Au4Zr2Se3S3 [Cm]; PBEsol0+SOC; calculated E$_{g}$^dir 1.824 eV
monoclinic Al1 B2 Ga2 P5 [Cm, monoclinic], keeping the Ga$_{2}$AlB$_{2}$As$_{5}$ lattice; hybrid DFT (HSE06); calculated E$_{g}$^dir 1.655 eV
orthorhombic beryllium zinc sulfide (BeZn$_{2}$S$_{3}$) [Imm2, orthorhombic]; hybrid DFT (HSE06); calculated E$_{g}$^dir 4.141 eV
monoclinic tungsten molybdenum sulfide (W$_{2}$MoS$_{6}$) [Cm, monoclinic], (001)-plane biaxial strain: -1.2%; rVV10; calculated E$_{g}$^dir 1.415 eV
Zr2SnPtSe8 [P3m1], +3% biaxial strain in the (0001) plane; HSE06+D3(BJ); calculated E$_{g}$^dir 0.887 eV; strain energy E$_{s}$ 19.05 meV/atom; average in-plane stress (tensile positive) 4.255 GPa
hexagonal strontium aluminum phosphide (SrAl$_{2}$P$_{2}$) [P6$_{3}$/mmc, hexagonal], keeping the SrAl$_{2}$As$_{2}$ lattice; r2SCAN0; calculated E$_{g}$^dir 2.400 eV
tetragonal Al3 P1 Sb2 [I$\bar{4}$m2, tetragonal], under biaxial strain of +1% in the (110) plane, other dimensions fixed; r2SCANh; calculated E$_{g}$^dir 1.596 eV
monoclinic K1 Li2 S1 Sb1 Se3 [Cm, monoclinic]; AM05+SOC; calculated E$_{g}$^dir 1.300 eV
monoclinic C1 Ge3 Si6 [Cm, monoclinic], +1.5% axial strain in the [001] direction; HISS; calculated E$_{g}$^dir 1.254 eV; strain energy E$_{s}$ 2.946 meV/atom; uniaxial normal stress (compression negative) 3.394 GPa
monoclinic Ba4 Cd2 P1 Sb3 [Cm, monoclinic]; hybrid DFT (HSE06); calculated E$_{g}$^dir 1.152 eV; hole conductivity effective mass (directional harmonic mean) 0.368 m0
GaAl3As3Sb [P3m1], -1.2% biaxial strain in the (0001) plane; MS2; calculated E$_{g}$^dir 0.645 eV
CdZn5O6 [Pmm2]; hybrid DFT (HSE06); calculated E$_{g}$^dir 2.000 eV
MgLa2HfO6 [R-3], on the lattice of MgLa2GeO6; DD-r2SCANH; calculated E$_{g}$^dir 7.319 eV
In4Al2P3As3 [P3m1], at 4 GPa; PBE0; calculated E$_{g}$^dir 2.380 eV
GaAl3P2Sb2 [R3m], +3.6% shear strain between [11-20] and [1-100]; GAM (remark: doubtful: the gap is so narrow that the bands may be crossed or inverted); calculated E$_{g}$^dir 0.038 eV
Pb4S2SeTe [P4mm], +1.5% uniaxial strain along [100]; HISS+SOC (remark: doubtful: the k-points may have missed a band edge, or a crossing of bands); calculated E$_{g}$^dir 0.459 eV
tetragonal Ga2 Ge1 S1 [I$\bar{4}$2d, tetragonal]; hybrid DFT (HSE06); calculated E$_{g}$^dir 1.567 eV
scheelite-type lutetium orthoarsenate; hybrid DFT (HSE06); calculated E$_{g}$^dir 5.867 eV
hexagonal F2 H1 Li1 [P6$_{3}$/mmc, hexagonal]; hybrid DFT (HSE06); calculated E$_{g}$^dir 10.68 eV
tetragonal cadmium hafnium nitride (CdHfN$_{2}$) [I4$_{1}$/amd, tetragonal], keeping the MgHfN$_{2}$ lattice; DFT (r2SCAN); calculated E$_{g}$^dir 2.401 eV
orthorhombic yttrium silver titanium sulfide (YAgTiS$_{4}$) [Imma, orthorhombic]; HISS; calculated E$_{g}$^dir 1.167 eV
triclinic Ga2 N5 P1 Si2 Sr2 [P1, triclinic], keeping the Sr$_{2}$Al$_{2}$Si$_{2}$PN$_{5}$ lattice; hybrid DFT (HSE06); calculated E$_{g}$^dir 3.665 eV
monoclinic C4 O6 [P2$_{1}$/c, monoclinic], under 4 GPa pressure; HISS; calculated E$_{g}$^dir 5.942 eV
trigonal cesium lithium nickel fluoride (CsLiNiF$_{6}$) [P312, trigonal]; DFT-PBEsol; calculated E$_{g}$^dir 1.741 eV
AgVF6 [C2/m], +2% uniaxial strain along [010]; WC; calculated E$_{g}$^dir 1.033 eV
Ba2AuN [R-3m]; hybrid DFT (HSE06); calculated E$_{g}$^dir 1.278 eV
K2NiF4-type calcium orthosilicate; PBEsol+U; calculated E$_{g}$^dir 5.072 eV
monoclinic As1 Pb4 Sb3 Sr2 [Cm, monoclinic]; DFT-PBEsol (remark: doubtful: the gap is so narrow that the bands may be crossed or inverted); calculated E$_{g}$^dir 0.219 eV
rhombohedral copper indium disulfide [R3m, rhombohedral]; B3PW91; calculated E$_{g}$^dir 0.330 eV; vs experiment: CuInS2 (I-42d): band gap = 1.5 eV (optical absorption and thermoreflectance)
zinc-blende ZnS, (111)-plane biaxial strain: +1%; hybrid DFT (HSE06); calculated E$_{g}$^dir 3.267 eV; vs experiment: unstrained ZnS (sphalerite, F-43m): band gap = 3.6 eV (at Γ)
rhombohedral gold silver bromide (AuAgBr$_{6}$) [R$\bar{3}$, rhombohedral]; HISS; calculated E$_{g}$^dir 1.507 eV; hole conductivity effective mass (directional harmonic mean) 1.526 m0
rhombohedral H4 La2 S1 [R$\bar{3}$m, rhombohedral]; hybrid DFT (HSE06); calculated E$_{g}$^dir 2.922 eV; hole conductivity effective mass (directional harmonic mean) 0.301 m0